Mo3C (Pnma) was studied in PBEsol, where its E_form equals -0.03 eV per atom.

Within r2SCAN, orthorhombic GaB₄P₄Sb (Imm2, no. 44) is found to have a D(E) averaged from about 0.2 eV below to about 0.2 eV above E_F of 0.023 states/eV per atom.

Within PBEsol+DMFT, tetragonal Ta₂MoPd₉ (P4/mmm, no. 123) is found to have a largest local d moment surviving at long times in the paramagnet of 3.157 Bohr magnetons and a largest instantaneous d-electron local moment of 3.427 Bohr magnetons.

antiperovskite Na₃SeH was studied in PBEsol, where its cell volume per atom equals 18.2 Å^3/atom.

Within PBEsol, rhombohedral YPd₄Cu₂In (R3̄m, no. 166) is found to have a cell volume per atom of 15.8 Å^3/atom.

W3NbS2Se4Te2 (P3m1) was studied in HLE17, where its D(E) averaged from about 0.4 eV below to about 0.4 eV above E_F equals 0.337 states/eV per atom.

Within rVV10, triclinic C₁₂H₁₀I₂CdN₂O₄ (P1̄, no. 2) is found to have a cell volume per atom of 12.6 Å^3/atom.

Within PBEsol, trigonal Fe₂Al₃ (P3̄m1, no. 164) (remark: not the ground state) is found to have a cell volume per atom of 14.1 Å^3/atom.

Within HSE06+D3, orthorhombic C₄H₉NSe₃ (P2₁2₁2₁, no. 19) is found to have a cell volume per atom of 13.6 Å^3/atom.

orthorhombic Zn₄SnTe₅ (Imm2, no. 44) was studied in PBEsol, where its cell volume per atom equals 30.6 Å^3/atom.

Within rev-vdW-DF2, Bi2Se5 (C2/m) is found to have a calculated electronic band gap of 0.38 eV.

Within HSE06, rhombohedral ScInS₂ (R3m, no. 160) is found to have a cell volume per atom of 22.7 Å^3/atom.

Within r2SCAN, orthorhombic NbVReMoB₄ (Amm2, no. 38) (+1% biaxial strain in the (100) plane, other dimensions held) is found to have a D(E) averaged from about 0.4 eV below to about 0.4 eV above E_F of 0.426 states/eV per atom, an energy relative to the unstrained structure of 4.535 meV atom⁻¹ and a ⟨σ_∥⟩ (tension positive) of 7.083 GPa.

monoclinic TiNiAl₆ (C2, no. 5) (-0.8% uniaxial strain along [100]) was studied in PBEsol, where its cell volume per atom equals 14.7 Å^3/atom.

tetragonal Mn₂Ni₃ (I4/mmm, no. 139) was studied in r2SCAN (remark: not the ground state), where its cell volume per atom equals 12.0 Å^3/atom.

Within r2SCAN, rhombohedral Cd₂Zn₃Ga₃ (R32, no. 155) is found to have a cell volume per atom of 17.9 Å^3/atom.

Within DSH, trigonal MgZn₂O₃ (P3m1, no. 156) (-1.2% uniaxial strain along [11-20]) is found to have a calculated electronic band gap of 4.43 eV. Experiment gives MgZn2O3 (alloy, P63mc) a band gap of 3.99 eV (film, optical transmission).

Within MGGAC, orthorhombic CrGa₂Bi₂ (Ibam, no. 72) is found to have a D(E) averaged from about 0.2 eV below to about 0.2 eV above E_F of 0.180 states/eV per atom, a spin polarisation near the Fermi level of -16.14 % and a largest atomic spin magnetic moment of 2.425 Bohr magnetons.

Within r2SCAN, CrNi6Sn (P4/mmm) (+1% uniaxial strain along [001]) is found to have a D(E) averaged from about 0.2 eV below to about 0.2 eV above E_F of 0.991 states/eV per atom, a spin polarisation near the Fermi level of 49.62 %, a largest atomic spin magnetic moment of 2.619 Bohr magnetons, an energy relative to the unstrained structure of 0.552 meV atom⁻¹ and a σ (uniaxial, tension positive) of 1.398 GPa.

Within PBEsol, tetragonal AgPd₂Zn (P4/mmm, no. 123) (started as P4/mmm) is found to have a cell volume per atom of 14.6 Å^3/atom.

Within SCAN+rVV10, Mn2O3 (R-3) (-2% biaxial strain in the (0001) plane) is found to have a largest atomic spin magnetic moment of 4.644 Bohr magnetons. In experiments on unstrained Mn2O3 (Pbca), the ordered moment is 3.1 μB (for Mn, 2 K, neutron powder diffraction).

hexagonal Ru₄Co₅Ni (P6̄m2, no. 187) was studied in PBEsol, where its total magnetic moment per atom equals 0.76 μB per atom.

monoclinic Ge₄Se₃Te (Pm, no. 6) (+1.6% uniaxial strain along [010], other dimensions held) was studied in GW (G0W0 from r2SCAN), where its calculated min. direct gap equals 1.240 eV.

cubic RuCrCoGa (F4̄3m, no. 216) was studied in r2SCAN+rVV10, where its D(E) averaged from about 0.2 eV below to about 0.2 eV above E_F equals 0.263 states/eV per atom, its ⟨v_F⟩ equals 2.358 10⁵ m/s, its spin polarisation near the Fermi level equals 46.39 % and its largest atomic spin magnetic moment equals 1.905 Bohr magnetons.